Computed values

Within PBE+U, monoclinic InFe3O6 [C2/m, monoclinic] is found to have a maximum atom-resolved spin moment of 4.280 Bohr magnetons.

Within PBE+U, orthorhombic K2Zn2Cr2O7 [Pnn2, orthorhombic] is found to have a maximum atom-resolved spin moment of 2.010 Bohr magnetons.

cubic AuAlCr4S8 [F-43m, cubic] (↑↓↑↓ spin stacking of (001) planes) was studied in PBE, where its maximum atom-resolved spin moment equals 2.767 Bohr magnetons and its energy difference ΔE relative to the ferromagnetically initialised solution equals 29.59 meV per Cr atom.

orthorhombic FeBiI [Pmn2_1, orthorhombic] was studied in r2SCAN, where its maximum atom-resolved spin moment equals 2.342 Bohr magnetons.

Within LDA (VWN), CdCl2-type NiCl2 (+2% biaxial strain parallel to (0001)) is found to have a maximum atom-resolved spin moment of 1.421 Bohr magnetons. In experiments on unstrained NiCl2 (R-3m), the ordered moment is 2.11 μB (for Ni).

An atomically thin sheet of ReSTe (lattice fixed to that of NbSTe) was studied in PBE (remark: doubtful), where its maximum atom-resolved spin moment equals 0.127 Bohr magnetons.

Within r2SCAN, monoclinic BaCr2O5 [C2/m, monoclinic] is found to have a maximum atom-resolved spin moment of 2.760 Bohr magnetons.

Within r2SCAN, LaVO2S [P4/mmm] (remark: doubtful) is found to have a maximum atom-resolved spin moment of 1.627 Bohr magnetons.

monoclinic NaLi5Mn3F18 [C2, monoclinic] was studied in PBE+U, where its maximum atom-resolved spin moment equals 2.970 Bohr magnetons.

Within PBE+U, orthorhombic Cr2TlO5 [Pmn2_1, orthorhombic] is found to have a maximum atom-resolved spin moment of 2.070 Bohr magnetons.

monoclinic Li4RuIrO6 [C2, monoclinic] was studied in PBEsol, where its maximum atom-resolved spin moment equals 1.609 Bohr magnetons.

Cs4MnNi3F12 [R-3m] was studied in PBE, where its maximum atom-resolved spin moment equals 4.961 Bohr magnetons.

Within revTPSS, C2/c FeSiO3 clinopyroxene (ferromagnetic) is found to have a maximum atom-resolved spin moment of 3.562 Bohr magnetons.

tetragonal LiMnF4 [I4_1/amd, tetragonal] was studied in PBE+U (remark: not the ground state), where its maximum atom-resolved spin moment equals 3.832 Bohr magnetons.

monoclinic Cs2AgFe3F12 [C2/m, monoclinic] was studied in PBE+U, where its maximum atom-resolved spin moment equals 4.420 Bohr magnetons.

SrCa2Cr2O7 [Cmcm] was studied in r2SCAN, where its maximum atom-resolved spin moment equals 1.950 Bohr magnetons.

Within PBE+U, triclinic K2CrI6O18 [P-1, triclinic] is found to have a maximum atom-resolved spin moment of 2.150 Bohr magnetons.

hexagonal Rb3VF8 [P6_3mc, hexagonal] was studied in r2SCAN, where its maximum atom-resolved spin moment equals 0.000 Bohr magnetons.

monoclinic LiMnOF3 [P2_1, monoclinic] was studied in r2SCAN, where its maximum atom-resolved spin moment equals 2.900 Bohr magnetons.

Within PBE+U, hexagonal Rb2CrSn3O9 [P6_3/mmc, hexagonal] is found to have a maximum atom-resolved spin moment of 2.080 Bohr magnetons.

rhombohedral Li8VO6 [R-3, rhombohedral] ((0001) in-plane biaxial strain of +2.25%, no out-of-plane cell relaxation) was studied in PW91, where its maximum atom-resolved spin moment equals 0.946 Bohr magnetons.

hexagonal Mg2LuCo9 [P6_3/mmc, hexagonal] was studied in PBE, where its maximum atom-resolved spin moment equals 1.540 Bohr magnetons.

tetragonal CaMnSb2 [I4/mmm, tetragonal] (at a pressure of 8 GPa) was studied in r2SCAN, where its maximum atom-resolved spin moment equals 3.901 Bohr magnetons.

hexagonal MnHg3OF6 [P6_3mc, hexagonal] was studied in PBE+U, where its maximum atom-resolved spin moment equals 4.640 Bohr magnetons.

Within PBE+U, Li2MnV3O10 [Pm] is found to have a maximum atom-resolved spin moment of 2.980 Bohr magnetons.

Within HSE06, an atomically thin sheet of FeCl3 (remark: not the ground state) is found to have a maximum atom-resolved spin moment of 4.100 Bohr magnetons.

Within vdW-DF-cx, Ti2Cl3I3 [Pm] (+2.25% uniaxial strain along [010]) is found to have a maximum atom-resolved spin moment of 0.000 Bohr magnetons, a strain energy per atom of 2.315 meV per atom and a uniaxial stress (+ tensile, − compressive) of 1.284 GPa.

orthorhombic CdCr2P2O10 [Fddd, orthorhombic] was studied in PBE+U, where its maximum atom-resolved spin moment equals 2.550 Bohr magnetons.

MnPS3 [C2/m] (+1% biaxial strain in the (001) plane) was studied in TASK, where its maximum atom-resolved spin moment equals 4.430 Bohr magnetons. When unstrained MnPS3 (C2/m) is measured, the ordered moment is 4.43 μB (for Mn, by neutron diffraction).

KCaCrF6 [P321] was studied in PBE+U, where its maximum atom-resolved spin moment equals 2.910 Bohr magnetons.

monoclinic Ca2Mn2SiO7 [P2_1, monoclinic] was studied in PBE+U, where its maximum atom-resolved spin moment equals 3.810 Bohr magnetons.

Within PBE+U, hexagonal Cs2RbCo2F9 [P6_3/mmc, hexagonal] is found to have a maximum atom-resolved spin moment of 3.230 Bohr magnetons.